crystal; space group; functional; calculated energy gap [eV]; experiment
orthorhombic Ba3Re2O7; Cmcm, no. 63; HSE06; 1.93; -
monoclinic Cs5AgS2; P21/c, no. 14; an optimally tuned hybrid with spin-orbit coupling; 2.91; -
Ca2Sb2O7; Fd-3m; HSE06; 1.44; Ca2Sb2O7 (weberite, Imma): band gap 3.9 eV
chalcopyrite MgGeSb2; -; r²SCAN+rVV10; 0.75; -
In4Sn3O12; R3; HSE06; 2.56; In4Sn3O12 (R-3): optical gap 3.5 eV (rough estimate from transmission spectrum, degenerate n-type sputtered film, optical transmission)
rhombohedral SbO2 (antimony dioxide); R3m, no. 160; G0W0 with spin-orbit coupling; 3.35; SbO2 (Pna21): band gap 3.26 eV (powder, UV-vis absorption at room temperature)
monoclinic In6As10O23; Cm, no. 8; HSE06; 2.38; -
triclinic Hg3(BH4)2Te2; P1, no. 1; HSE06 with spin-orbit coupling; 3.11; -
ScTiCoPd5; P4/mmm; r²SCAN; 0.00; -
monoclinic Y8MnFe4Sc3O24; Cc, no. 9; HSE06; 2.82; -
orthorhombic TeO2 (tellurium(IV) oxide); Pnma, no. 62; r²SCAN+D4; 3.43; TeO2 (α, P41212): optical gap 3.75 eV
MgSO3·5H2O; P1; HSE06; 6.20; -